Calculated properties

ordered Sc$_{0.75}$Al$_{0.25}$N [No. 65], +2% uniaxial strain along [001], other dimensions held by PW91 -> calculated minimum direct band gap 0.204 eV
Y$_2$Sc$_2$GaN$_5$ [No. 160] by PET-OMat-S (machine-learned potential) (remark: without LO-TO splitting) -> highest phonon wavenumber at q = 0 (without LO–TO splitting) 609 cm-1
β-NaFeO2-type MgSiN$_2$, +2.4% biaxial strain in the (010) plane by PET-OMat-S (machine-learned potential) -> strain energy E$_s$ 11.38 meV per atom, average in-plane stress (σ$_{xx}$ + σ$_{yy}$)/2 (tensile > 0) 6.964 GPa
HfZr$_3$S$_4$O$_4$ [No. 65] by GGA-PBE (remark: doubtful: the gap is so narrow that the bands may be crossed or inverted) -> calculated minimum direct band gap 0.137 eV
BaNiSTe [No. 25] by GGA-PBE -> calculated electronic band gap 0.00 eV
Na4BaCS [P-6m2] by SevenNet-l3i5 (machine-learned potential) (remark: without LO-TO splitting) -> highest phonon wavenumber at q = 0 (without LO–TO splitting) 271 cm-1
cubic BaNbO$_3$, -0.75% uniaxial strain along [110] by CHGNet 0.3.0 (machine-learned potential) -> V/N 14.3 A^3/atom; vs measured: unstrained BaNbO3 (Pm-3m): volume 13.18 Å³/atom (diffraction)
Ge$_2$Mn$_3$O$_8$ [No. 14] by r²SCAN -> net magnetic moment μ 1.00 Bohr magnetons per atom
Pb$_3$ZrNb$_2$O$_9$ [No. 65], +2.4% biaxial strain in the (001) plane by r²SCAN -> V/N 14.2 A^3/atom
ordered Ga$_{0.5}$Al$_{0.5}$As [No. 156] by r²SCAN -> crystallographic density D$_x$ 4.483 g/cm3, mean NN distance 2.454 Å, unit-cell edge length a 4.001 Å, c-axis lattice parameter 6.588 Å, mean bond length between the As site and its 4 nearest neighbours 2.457 Å
ordered CdS$_{0.2}$Te$_{0.8}$ [No. 139] by vdW-DF-C09 -> V/N 26.1 A^3/atom
CuMnS$_2$ [No. 166], on the lattice of CuMnSe2 by DFT-LDA -> calculated electronic band gap 0.00 eV